Simulation summary

NaC (I41/acd), +2.25% biaxial strain in the (001) plane, other dimensions held
functional: HSE06@PBE
calculated lowest direct band-gap energy E_dir: 4.789 eV

Pb6S5Se (P-3m1), +4.5% biaxial strain in the (0001) plane
functional: r²SCAN
calculated lowest direct band-gap energy E_dir: 0.793 eV

ordered In0.25Ga0.75Te (P3m1)
functional: LDA
remark: doubtful: the gap is so narrow that the bands may be crossed or inverted
calculated lowest direct band-gap energy E_dir: 0.088 eV

B4N3P (Cm), +2.4% shear strain between [010] and [100]
functional: GFN1-xTB (tight binding)
calculated lowest direct band-gap energy E_dir: 3.402 eV

WMoO6 (P4/n), +0.5% biaxial strain in the (001) plane
functional: HSE06@PBE
calculated lowest direct band-gap energy E_dir: 2.022 eV

PbCl2, freestanding sheet
functional: LDA
calculated lowest direct band-gap energy E_dir: 3.459 eV

ordered Al0.5Ga0.5Sb (P3m1)
functional: HSE06@PBE
calculated lowest direct band-gap energy E_dir: 0.838 eV

GeTi3O8 (P312), -4.5% uniaxial strain along [0001]
functional: PBEsol
calculated lowest direct band-gap energy E_dir: 3.659 eV

ordered In0.5Ga0.5N (P3m1)
functional: RPBE
remark: doubtful: the gap is so narrow that the bands may be crossed or inverted
calculated lowest direct band-gap energy E_dir: 0.144 eV
observed: In0.5Ga0.5N (alloy, wurtzite, P63mc): band gap = 1.75 eV (film, 295 K, optical absorption)

half-Heusler ZrCoBi
functional: PBEsol
calculated lowest direct band-gap energy E_dir: 1.746 eV

ordered PbSe0.25Te0.75 (R-3m), +3% uniaxial strain along [11-20]
functional: PBEsol
calculated lowest direct band-gap energy E_dir: 0.633 eV

ecandrewsite (ZnTiO3)
functional: rev-vdW-DF2
calculated lowest direct band-gap energy E_dir: 3.070 eV
observed: band gap = 3.1 eV

beta-quartz SiO2
functional: HSE06@PBE
calculated lowest direct band-gap energy E_dir: 7.566 eV
observed: SiO2 (P42/mnm): optical gap = 8.75 eV (single crystal, 290 K, optical absorption threshold)

LiOH (P4/nmm)
functional: r2SCAN+D3(BJ)
calculated lowest direct band-gap energy E_dir: 5.039 eV

cubic SrZrO3 (Pm-3m)
functional: PBEsol
calculated lowest direct band-gap energy E_dir: 3.520 eV

zinc blende AlAs, at 3 GPa
functional: HSE06
calculated lowest direct band-gap energy E_dir: 3.184 eV
observed: AlAs (F-43m) at ambient pressure: smallest direct gap = 2.9 eV (300 K)

PbCdS2 (I4/mcm)
functional: PBE
calculated lowest direct band-gap energy E_dir: 0.171 eV

AgH4BiO4 (P2/m)
functional: PBE0@PBE
calculated lowest direct band-gap energy E_dir: 3.511 eV

Sn2CSe6 (C222), at 4.5 GPa
functional: LAK
calculated lowest direct band-gap energy E_dir: 0.237 eV

Li2GeWO6 (P4/m)
functional: PBE+U
calculated lowest direct band-gap energy E_dir: 2.068 eV

KCdCl3 (Pm-3m)
functional: r2SCAN+rVV10
calculated lowest direct band-gap energy E_dir: 3.364 eV

ordered Sc0.6In0.4N (R-3m)
functional: PBE+rVV10L
calculated lowest direct band-gap energy E_dir: 1.840 eV

orthorhombic FeS2
functional: PBE
calculated lowest direct band-gap energy E_dir: 1.204 eV

ordered AuCl0.5Br0.5 (I41md), -2.4% biaxial strain in the (001) plane
functional: PBE+D3(BJ)
calculated lowest direct band-gap energy E_dir: 2.079 eV

Al6Sb5As (Pm), +3% uniaxial strain along [100], other dimensions held
functional: HSE06@PBE
calculated lowest direct band-gap energy E_dir: 1.206 eV

α-PtO2 (P-3m1), +2.4% biaxial strain in the (0001) plane
functional: GW (G0W0 from PBE)
calculated lowest direct band-gap energy E_dir: 2.888 eV

LiCaHGeO4 (P21), on the lattice of LiCaHSiO4
functional: PBE0@PBE
calculated lowest direct band-gap energy E_dir: 7.051 eV

CdScAlTe4 (I-4)
functional: PBE
calculated lowest direct band-gap energy E_dir: 1.515 eV

Al8Te4Se3S (P3m1), -2.4% biaxial strain in the (0001) plane
functional: HSE06@PBE
calculated lowest direct band-gap energy E_dir: 2.052 eV

calcite-type SrCO3, +1.5% uniaxial strain along [1-100]
functional: SCAN
calculated lowest direct band-gap energy E_dir: 5.365 eV

GeCO4 (Cc)
functional: r2SCANh
calculated lowest direct band-gap energy E_dir: 5.236 eV

ordered Sn0.25Si0.25Ge0.5 (P-4m2)
functional: HSE06
remark: doubtful: the step to a band edge, which was taken from another method's bands, may not hold here
calculated lowest direct band-gap energy E_dir: 0.718 eV